Task: estimate the DFT-r2SCAN result for a sheet of VOCl.
Answer: lattice parameter along the a axis 3.328 Å, b lattice parameter 3.761 Å, average nearest-neighbor distance 2.103 Å, z_max − z_min of the atomic positions 5.234 Å, d_min(V–first shell) 1.967 Å and distance from V to its farthest first-shell neighbor 2.375 Å

Q: What does r2SCANh give for the barium strontium titanium oxide BaSrTi₂O₆ (space group Fm3̄m) (remark: doubtful: it includes the strain energy of another functional's geometry)?
A: The relative energy vs. Amm2 ordering is 12.33 meV per atom.

Q: What does HSE06@PBE give for an isolated sheet of lead oxide PbO (both in-plane lattice constants changed by -2%)?
A: The electron affinity (EA) is 1.78 eV.

Q: What does PET-MAD-S 1.6+D3(BJ) (machine-learned potential) give for the strontium hafnium oxide SrHfO₃ (space group Pnma)?
A: The volume is 13.5 Å^3/atom.

Task: estimate the PBE+D3(BJ) result for CsO3Cl (space group R3m) (+1.5% biaxial strain in the (11-20) plane, other dimensions held).
Answer: calculated E_g 5.01 eV

Task: estimate the DFT-PBEsol result for the sodium mercury iodide Na₂HgI₄ (space group I4̄) (+1% (001) biaxial strain).
Answer: volume 41.6 Å^3/atom

Task: estimate the DFT-r2SCAN result for the indium gallium aluminum phosphide In₂Ga₃AlP₆ (space group P3m1).
Answer: harmonic average of the effective mass of holes over crystal directions 0.309 mₑ

Task: estimate the r2SCAN+D3(BJ) result for BAlNSb (space group Pmc2₁).
Answer: electronic density of states near the Fermi level (within about 0.2 eV) 0.099 states/eV per atom

Task: estimate the optB88-vdW result for the cadmium mercury beryllium sulfide CdHgBe₂S₄ (space group P3m1).
Answer: calculated minimum direct band gap 1.113 eV

Task: estimate the DFT-PBE result for GaAl₂P₂Sb (space group P3m1) (remark: without LO-TO splitting).
Answer: highest phonon wavenumber at q = 0 (without LO–TO splitting) 422 cm^-1

Q: What does DFT-r2SCAN give for the titanium tungsten oxide TiWO₅ (space group I4mm)?
A: The volume is 17.4 Å^3/atom.

Q: What does DFT (LDA) give for the indium gallium aluminum nitride In₂Ga₃Al₃N₈ (space group Pm) (+0.5% (100) biaxial strain)?
A: The calculated minimum direct band gap is 1.602 eV.

Q: What does PBE+D3(BJ) give for Cu₆STe₅ (space group Pmm2)?
A: The distance from Cu to its farthest first-shell neighbor is 2.713 Å.

Task: estimate the DFT-PBEsol result for Ba2TiZrO6 (space group P4/mmm) (at 3 GPa).
Answer: volume 13.5 Å^3/atom

Q: What does DFT-PBE give for the indium gallium sulfide InGaS₃ (space group R3c)?
A: The lattice parameter along the a axis is 6.445 Å, the lattice constant c is 17.33 Å, the mass density is 4.487 g/cc and the distance from S to its farthest first-shell neighbor is 2.699 Å.

Task: estimate the DFT-r2SCAN result for In₂Ga₂P₃As (space group R3m) (uniaxially strained by +1% along [0001]).
Answer: lattice parameter along the a axis 4.038 Å, lattice constant c 40.33 Å, mass density 4.697 g/cc, average nearest-neighbor distance 2.461 Å, d_min(Ga–first shell) 2.379 Å and distance from Ga to its farthest first-shell neighbor 2.454 Å

Q: What does DFT-PBE give for NaLaSbI (space group P4/mmm)?
A: The second-order elastic constant C44 is 11.17 GPa, the Poisson's ratio (Voigt–Reuss–Hill average) is 0.267, the longitudinal wave velocity of the polycrystalline aggregate is 3.452 km s⁻¹, the transverse acoustic velocity v_T in polycrystalline form is 1.947 km s⁻¹ and the Debye temperature from elastic constants is 197.0 K.

Task: estimate the WC result for B1 AlN.
Answer: calculated minimum direct band gap 5.680 eV
Measurements on AlN (F-43m) find a smallest direct gap of 5.93 eV (film, spectroscopic ellipsometry).

Q: What does RPBE give for α-GeTe (space group R3m) (uniaxially strained by +1.2% along [0001])?
A: The volume is 29.6 Å^3/atom.
In experiments on unstrained GeTe (Fm-3m), the volume is 26.81 Å³/atom (diffraction).

Q: What does DFT-PBEsol give for GeZrO₄ (space group R3̄m)?
A: The mass density is 6.284 g/cc, the average nearest-neighbor distance is 2.114 Å, the lattice parameter along the a axis is 3.430 Å, the lattice constant c is 17.73 Å and the mean Ge-site bond distance (CN = 8) is 2.102 Å.

Q: What does PET-OMAD-S (machine-learned potential) give for the gallium aluminum phosphide GaAlP₂ (space group R3m) ([11̄00] axis strained by +3%, remaining dimensions unchanged)?
A: The strain energy E_s is 8.123 meV per atom and the stress along the uniaxial loading direction (positive for tension) is 4.215 GPa.

Task: estimate the PBE+D3(BJ) result for the tungsten molybdenum telluride WMo₃Te₈ (space group Pm) (-2% (001) biaxial strain).
Answer: volume 23.9 Å^3/atom

Task: estimate the PET-OMat-S (machine-learned potential) result for NbMo2 (space group P-3m1) (+3% shear strain between [1-100] and [0001]).
Answer: strain energy E_s 4.634 meV per atom and τ_shear 2.995 GPa

Task: estimate the PBE+D3(BJ) result for CdI2-type PtSe₂ (-1.5% (0001) biaxial strain).
Answer: electronic density of states near the Fermi level (within about 0.2 eV) 0.239 states/eV per atom, mean Fermi velocity ⟨v_F⟩ 4.565 10⁵ m/s, strain energy E_s 5.439 meV per atom and mean in-plane stress (negative in compression) -2.937 GPa